Calculated properties

According to LDA, manganese(II) telluride (P6₃/mmc, #194) has a volume of 22 Å³/atom. When MnTe (P63/mmc) is measured, the volume is 25.20 Å³/atom (diffraction).
At the HSE06@PBE level, lithium bismuthide (P6₃/mmc, #194) shows a computed band gap of 0.8 eV. In experiments on Li3Bi (Fm-3m), the band gap is 0.7 eV (thermal gap).
At the PET-OMat-S (machine-learned potential) level, Ta3Co8Al (C2/m) (remark: without LO-TO splitting) shows a highest zone-center phonon frequency of 418 cm-1.
At the r2SCAN level, tellurium (Pm3̄m, #221) (at 1 GPa) shows a density of states within about 0.2 eV of the Fermi level of 0.535 states/eV per atom and a mean Fermi velocity of 16.28 10⁵ m/s.
At the revPBE level, ordered Hf₀.₂₅Ti₀.₇₅O₂ (Pmmm, #47) (remark: doubtful: it includes the strain energy of another functional's geometry) shows a formation energy of -2.9 eV/atom.
At the PW91 level, a sheet of VPtS2Se2 (on the lattice of VSnS2Se2) shows a density of states within about 0.2 eV of the Fermi level of 0.380 states/eV per atom, a spin polarisation near the Fermi level of 77.85 % and a largest spin moment on one atom of 1.396 μB.
At the HSE06 level, ordered SnSe₀.₂Te₀.₈ (I4/mmm, #139) (same cell size and shape as Pb₅SeTe₄) (remark: doubtful: the k-points may have missed a band edge, or a crossing of bands) shows a computed band gap of 0.2 eV.
At the PBEsol level, rock-salt LaSe (Fm-3m) (remark: without LO-TO splitting) shows a highest zone-center phonon frequency of 188 cm-1.
At the r2SCAN level, high tridymite (silicon dioxide) (uniaxial [112̄0] strain of -2.4%) shows a computed smallest direct gap of 5.966 eV. Measurements on unstrained SiO2 (P42/mnm) find an optical gap of 8.75 eV (single crystal, 290 K, optical absorption threshold).
According to LDA, Bi₃Ba₄NaO (I4/mcm, #140) (remark: doubtful: it includes the strain energy of another functional's geometry) has a formation energy of -1.4 eV/atom.
At the r2SCAN level, Ga₂YLaO₆ (P4/mmm, #123) shows a mean electron effective mass of 0.56 m_e.
At the PBEsol level, MnNi (P4/mmm, #123) (uniaxial [001] strain of +1.5%) shows a net magnetic moment of 0.0 μB/atom.
According to SCAN, cotunnite (lead dichloride) (Pnma, #62) (+2.25% biaxial strain parallel to (010)) (remark: doubtful) has a hole mass (harmonic mean over directions) of 2.620 m_e.
At the TPSS level, ordered Cd₀.₂₅Zn₀.₇₅S (P3m1, #156) shows a mean electron effective mass of 0.18 m_e.
According to PBEsol, TaVC₂ (P4/mmm, #123) has a volume of 10 Å³/atom.
At the PBE+D3(BJ) level, ordered In₀.₇₅Ga₀.₂₅Te₀.₅Se₀.₅ (P3m1, #156) (uniaxial [112̄0] strain of +1.6%) shows an energy relative to the unstrained cell of 1.235 meV/atom and a uniaxial stress, positive in tension of 0.786 GPa.